Computed values

Formula	Space group	Case	Theory	Valence band maximum below the vacuum level [eV]	observed
Si$_3$C$_2$Ge	C2	(100)-oriented surface, film thickness 15.2 Å	DFT (PBE)	4.71	-
CsCl-type KI	-	(110)-oriented surface, film thickness 9.2 Å	HSEsol	5.71	KI (Fm-3m): ionisation energy 7.19 eV (photoelectric threshold)
α-Bi$_2$Se$_3$	-	nanosheet, 1-layer slab	PBE+D3	5.94	-
K4NaCl5	C2/m	(100) surface, 12.8 Å film	HSE06 hybrid DFT	5.79	-
2H-SiC	-	(10$\bar{1}$0)-oriented surface, 13.3-Å-thick slab passivated with hydrogen	PBE+D3	4.97	-
SnO$_2$	P3$_2$21	(0001)-oriented surface, film thickness 10.4 Å	HSE06 hybrid DFT	8.51	SnO2 (rutile, P42/mnm): ionisation energy 8.5 eV
orthorhombic perovskite MgGeO$_3$	-	(001)-oriented surface, film thickness 7.4 Å	DFT-LDA	6.91	-
zinc-blende SiGe	-	(110)-oriented surface, 9.8-Å-thick slab passivated with hydrogen	PBE0@PBE	5.18	-
Ga$_4$AlP$_2$As$_3$	R3m	(11$\bar{2}$0)-oriented surface, film thickness 5.9 Å	DFT-LDA	5.38	-
PbBrCl	-	sheet	HSE06 hybrid DFT	7.82	-
InGa$_2$P$_2$As	Imm2	(100)-oriented surface, film thickness 4.0 Å	DFT (PBE)	5.38	-
rhombohedral CrBr$_3$	-	nanosheet, N = 2 layers	DFT-LDA	6.21	-